Simulation summary

1. ferroelectric orthorhombic hafnium oxide: PET-OMat-S (machine-learned potential) Hill-averaged shear modulus GH 109.2 GPa, polycrystalline Young's modulus (Hill) 278.6 GPa, VRH Poisson's ratio 0.275, polycrystalline longitudinal sound velocity 5.829 km/s, polycrystalline transverse sound velocity 3.247 km/s, θD from elastic constants 480.5 K; vs experiment: HfO2 (P21/c): shear modulus 109.2 GPa (powder, sonic resonance at room temperature), Debye temperature 484 K (polycrystal, from elastic constants, from sonic-resonance elastic moduli); HfO2 (monoclinic, P21/c): Young's modulus 240 GPa (298 K); HfO2 (phase not stated): Poisson's ratio 0.25 (bulk value)
2. NaLi2Ba3SbBi2 (space group Imm2): SevenNet-l3i5 (machine-learned potential) Hill-averaged shear modulus GH 11.12 GPa, polycrystalline Young's modulus (Hill) 29.32 GPa, Γ-point frequency of the computational cell's topmost phonon branch 246.6 cm⁻¹, configurational energy (Amm2 ordering taken as zero) -0.654 meV/atom, VRH Poisson's ratio 0.319, polycrystalline longitudinal sound velocity 2.829 km/s
3. PbMoF₆ (space group R3̄): CHGNet 0.3.0 (machine-learned potential) Hill-averaged shear modulus GH 11.44 GPa, polycrystalline Young's modulus (Hill) 25.95 GPa, C11 23.51 GPa, C12 -2.28 GPa, C13 11.46 GPa, C33 29.11 GPa
4. CaLu₃Se₄ (space group Cmmm): SevenNet-0 (machine-learned potential) Hill-averaged shear modulus GH 28.31 GPa, polycrystalline Young's modulus (Hill) 75.33 GPa, VRH Poisson's ratio 0.330, polycrystalline longitudinal sound velocity 3.779 km/s, polycrystalline transverse sound velocity 1.902 km/s, θD from elastic constants 222.1 K
5. Ca₃AsClBr₂ (space group P4/mmm): DFT-r2SCAN Hill-averaged shear modulus GH 26.33 GPa, polycrystalline Young's modulus (Hill) 64.52 GPa, C11 94.06 GPa, C12 13.65 GPa, C13 11.92 GPa
6. CaIr2Pb7 (space group I4/mmm), on the lattice of CaIr2In7: PET-OMat-S (machine-learned potential) Hill-averaged shear modulus GH 23.34 GPa, polycrystalline Young's modulus (Hill) 65.43 GPa, C11 139.3 GPa, C12 107.8 GPa, C13 95.81 GPa, C33 127.9 GPa
7. La2GaAl2Pb (space group P-6m2): PET-MAD-S 1.6 (machine-learned potential) Hill-averaged shear modulus GH 35.08 GPa, polycrystalline Young's modulus (Hill) 89.76 GPa, C11 120.5 GPa, C12 51.30 GPa, C13 47.55 GPa, C33 85.69 GPa
8. TiTaMoCo (space group F4̄3m): EAM (force field) Hill-averaged shear modulus GH 49.48 GPa, polycrystalline Young's modulus (Hill) 134.7 GPa, C11 190.6 GPa, C12 147.2 GPa, C44 85.03 GPa, VRH Poisson's ratio 0.361
9. Ta2CrGe3C6 (space group P3m1): MACE-MPA-0 (machine-learned potential) Hill-averaged shear modulus GH 64.86 GPa, polycrystalline Young's modulus (Hill) 171.4 GPa, C11 263.2 GPa, C12 95.28 GPa, C13 115.3 GPa, C33 261.1 GPa
10. La₆O₆SeS₂ (space group P3̄1m), in the Yb₆O₆SeS₂ lattice: DFT-PBEsol Hill-averaged shear modulus GH 52.05 GPa, polycrystalline Young's modulus (Hill) 146.8 GPa, C11 340.8 GPa, C12 269.6 GPa, C13 225.3 GPa
11. Ba₂GaAgO₄ (space group P4/mmm): SevenNet-0 (machine-learned potential) Hill-averaged shear modulus GH 28.48 GPa, polycrystalline Young's modulus (Hill) 75.27 GPa, C11 115.9 GPa, C12 52.60 GPa, C13 44.50 GPa, C33 117.8 GPa
12. BaSb₃ (space group P2₁/c): DFT-PBEsol Hill-averaged shear modulus GH 10.31 GPa, polycrystalline Young's modulus (Hill) 27.39 GPa, median optical transition energy 1.604 eV, VRH Poisson's ratio 0.328, polycrystalline longitudinal sound velocity 2.590 km/s
13. SrHg₂InBi (space group C2/m): MACE-MPA-0 (machine-learned potential) Hill-averaged shear modulus GH 11.40 GPa, polycrystalline Young's modulus (Hill) 30.53 GPa, VRH Poisson's ratio 0.339, polycrystalline longitudinal sound velocity 2.299 km/s, polycrystalline transverse sound velocity 1.135 km/s, θD from elastic constants 121.4 K
14. U₂Cu₄Sb₅ (space group I4/mmm): PET-OMat-S (machine-learned potential) Hill-averaged shear modulus GH 31.89 GPa, polycrystalline Young's modulus (Hill) 84.11 GPa, C11 127.8 GPa, C12 62.63 GPa, C13 56.26 GPa, C33 98.17 GPa
15. SrSe2 (space group C2/c): DFT-r2SCAN Hill-averaged shear modulus GH 17.71 GPa, polycrystalline Young's modulus (Hill) 45.99 GPa, VRH Poisson's ratio 0.298, polycrystalline longitudinal sound velocity 3.651 km/s, polycrystalline transverse sound velocity 1.956 km/s
16. ReCo₂Si (space group Fm3̄m): DFT-r2SCAN (remark: doubtful) Hill-averaged shear modulus GH 85.47 GPa, polycrystalline Young's modulus (Hill) 230.0 GPa, C11 312.6 GPa, C12 216.0 GPa, C44 125.2 GPa, VRH Poisson's ratio 0.346
17. ScMoFe (space group Imma): SevenNet-0 (machine-learned potential) Hill-averaged shear modulus GH 25.58 GPa, polycrystalline Young's modulus (Hill) 71.45 GPa, VRH Poisson's ratio 0.397, polycrystalline longitudinal sound velocity 4.766 km/s, polycrystalline transverse sound velocity 1.972 km/s, θD from elastic constants 260.7 K
18. TiMo₂AlC₂ (space group P6₃/mmc): MACE-MPA-0 (machine-learned potential) Hill-averaged shear modulus GH 126.5 GPa, polycrystalline Young's modulus (Hill) 318.8 GPa, C11 420.3 GPa, C12 130.8 GPa, C13 148.3 GPa, C33 313.2 GPa
19. Cr₂Ir₃Pt₃ (space group Fmmm): PET-OMat-S (machine-learned potential) Hill-averaged shear modulus GH 140.7 GPa, polycrystalline Young's modulus (Hill) 348.2 GPa, VRH Poisson's ratio 0.237, polycrystalline longitudinal sound velocity 4.719 km/s, polycrystalline transverse sound velocity 2.771 km/s, θD from elastic constants 376.4 K
20. Gd3O (space group P6322): SevenNet-l3i5 (machine-learned potential) Hill-averaged shear modulus GH 17.45 GPa, polycrystalline Young's modulus (Hill) 49.01 GPa, C11 99.19 GPa, C12 67.86 GPa, C13 73.52 GPa, C33 165.2 GPa
21. ordered YSi₁.₂₅Ge₀.₇₅ (space group C2): SevenNet-l3i5 (machine-learned potential) Hill-averaged shear modulus GH 9.78 GPa, polycrystalline Young's modulus (Hill) 28.17 GPa, VRH Poisson's ratio 0.440, polycrystalline longitudinal sound velocity 4.345 km/s, polycrystalline transverse sound velocity 1.428 km/s, θD from elastic constants 176.5 K
22. iron mononitride (FeN) (space group I4/mmm): PET-OMat-S (machine-learned potential) Hill-averaged shear modulus GH 117.0 GPa, polycrystalline Young's modulus (Hill) 297.3 GPa, VRH Poisson's ratio 0.271, polycrystalline longitudinal sound velocity 7.260 km/s, polycrystalline transverse sound velocity 4.069 km/s, θD from elastic constants 668.3 K
23. CuInSTe (space group R3m): PET-OMat-S (machine-learned potential) Hill-averaged shear modulus GH 14.76 GPa, polycrystalline Young's modulus (Hill) 40.24 GPa, C11 72.65 GPa, C12 44.94 GPa, C13 31.69 GPa, C33 80.62 GPa
24. Cr3Ni (space group Pm-3n): PET-OMat-S (machine-learned potential) Hill-averaged shear modulus GH 86.53 GPa, polycrystalline Young's modulus (Hill) 228.9 GPa, C11 383.9 GPa, C12 130.3 GPa, C44 66.70 GPa, VRH Poisson's ratio 0.323